Within revTPSS, In2AlSb3 in I4/mmm, no. 139 is found to have a density of states within about 0.2 eV of the Fermi energy of 0.585 states/eV per atom.
Within PBEsol, Mn2FeAl2B2 in Cmmm is found to have a V/N of 9.6 Å³/atom.
Ti3Te in Pm-3n, no. 223 (+2% uniaxial deformation along [001]) was studied in r2SCAN, where its density of states within about 0.2 eV of the Fermi energy equals 1.423 states/eV per atom, its E(ε) − E(0) equals 3.895 meV atom⁻¹ and its uniaxial stress σ (positive in tension) equals 3.313 GPa.
As measured, UAsS (P4/nmm) has a saturation moment per atom of 0.39 μB (4.2 K, spontaneous moment from easy-axis magnetisation). Within PBEsol, UAsS in I4/mmm, no. 139 is found to have a total magnetic moment per atom of 0.70 μB/atom.
TiZn2Al5 in C2/m, no. 12 (-1% biaxial strain parallel to (010)) was studied in HSEsol, where its density of states within about 0.2 eV of the Fermi energy equals 0.240 states/eV per atom, its E(ε) − E(0) equals 1.885 meV atom⁻¹ and its ⟨σ∥⟩ (tension positive) equals -1.974 GPa.
Within PBEsol, Ru2HfGe2 in I4/mmm, no. 139 is found to have a formation energy per atom of -0.40 eV/atom.
Within r2SCAN, ordered Cd0.6Hg0.4Se0.4Te0.6 in Cm, no. 8 is found to have an a-axis length of 7.852 Å, a unit-cell edge length b of 4.533 Å, a c lattice constant of 18.64 Å, a crystal density of 6.468 g cm⁻³, an average nearest-neighbor distance of 2.744 Å and a lattice parameter β (conventional cell) of 98.08 degrees.
C8H9NOTe in P-1 (at 1.5 GPa) was studied in HSE06+D3(BJ), where its calculated smallest valence-to-conduction band gap at the same k-point equals 3.443 eV.
IrGa4Al in I4/mcm was studied in r2SCAN, where its V/N equals 16.6 Å³/atom.
Within r2SCAN+rVV10, C5H4N2Se2 in P21/m, no. 11 is found to have a V/N of 11.7 Å³/atom.
Hg2Be3Se3Te2 in Cm, no. 8 (+2% strain along the [010] axis, no transverse cell relaxation) was studied in HSE06, where its calculated smallest valence-to-conduction band gap at the same k-point equals 1.448 eV, its E(ε) − E(0) equals 2.719 meV atom⁻¹ and its uniaxial stress σ (positive in tension) equals 1.823 GPa.
Within HSE06, Sr2VInAl2S8 in P-42m, no. 111 is found to have a V/N of 24.9 Å³/atom.
Within vdW-DF, SnC2N2Se2 in P-1 (at 3 GPa) (remark: doubtful) is found to have an electron effective mass m* of 1.41 mₑ.
Experimentally, C10H8N6 (P21/c) has a = 7.104, b = 5.259, c = 13.421 Å (single crystal, 288 K, single-crystal X-ray diffraction, on the paper's own axes). C10H8N6 in P21/c was studied in HSE06+D3, where its a-axis length equals 7.122 Å, its unit-cell edge length b equals 5.152 Å, its c lattice constant equals 13.27 Å, its crystal density equals 1.471 g cm⁻³, its average nearest-neighbor distance equals 1.158 Å and its lattice parameter β (conventional cell) equals 100.2 degrees.
Within MACE-MPA-0 (machine-learned potential), CePt2Zn3 in P6/mmm, no. 191 (-2% biaxial strain parallel to (0001)) is found to have a V/N of 17.4 Å³/atom.
beta-chromium(III) phosphate in Cmcm, no. 63 (opposite spins on successive (110) layers) was studied in PBEsol, where its crystal density equals 3.975 g cm⁻³ and its average nearest-neighbor distance equals 1.607 Å.
Within LDA, Au3Sn in Fm-3m, no. 225 (remark: without LO-TO splitting) is found to have a highest Γ-point phonon frequency of 130 cm^-1.
PdPt3Si4 in Cm, no. 8 was studied in LDA (remark: doubtful: it includes the strain energy of another functional's geometry), where its relative energy vs. Pm ordering equals 1.335 meV atom⁻¹.
RhNiAgAl3 in Amm2, no. 38 was studied in BEEF-vdW, where its density of states within about 0.2 eV of the Fermi energy equals 0.372 states/eV per atom.
Within r2SCAN, Mg3GaSn4 in Pmmm, no. 47 (-0.5% biaxial strain parallel to (001)) is found to have a density of states within about 0.2 eV of the Fermi energy of 0.401 states/eV per atom.
Pb3STeSe in C2/m, no. 12 (+2.4% biaxial strain parallel to (100)) was studied in r2SCAN, where its E(ε) − E(0) equals 6.526 meV atom⁻¹ and its ⟨σ∥⟩ (tension positive) equals 1.373 GPa.
Within optPBE-vdW, Pt2Al in Pnma, no. 62 (-1.2% biaxial strain parallel to (010)) is found to have a calculated E_gap of 0.00 eV.
Within PET-OMat-S+D3(BJ) (machine-learned potential), YAlCl6 in C2, no. 5 is found to have a lowest zone-center optical phonon frequency (negative if imaginary) of 57.64 cm^-1.
Within PET-OMat-S (machine-learned potential), Cs2Rb2AuBr2Cl in P2/m, no. 10 is found to have a Hill-averaged shear modulus GH of 5.53 GPa, a VRH-averaged elastic modulus E of 14.11 GPa, a Hill-averaged Poisson ratio of 0.276, a polycrystalline P-wave velocity of 2.185 km/s, a polycrystalline transverse sound velocity of 1.216 km/s and a θD from the mean sound velocity of 112.5 K.